First-principles data

DFT (LDA) gives Y2Sc2InGaN6 (C2) an electron effective mass of 0.39 m_e. DFT-HSE06 gives a free-standing 2D crystal of rhombohedral BiI3 (R-3, no. 148) (thickness of 2 layers) a calculated band gap of 3.1 eV. As measured, BiI3 (6-layer polytype, R-3) has a band gap of 2.8 eV (film, 1 layer, scanning tunnelling spectroscopy). DFT-PBEsol gives a (11-20)-oriented hexagonal HfSe surface (P-6m2, no. 187) (7.0 Å thick layer) an electron affinity of 3.7 eV. DFT-PBE predicts that a (110)-oriented tetragonal Ti4CN3 surface (P4/mmm, no. 123) (8.5 Å thick layer) has a work function of 3.1 eV.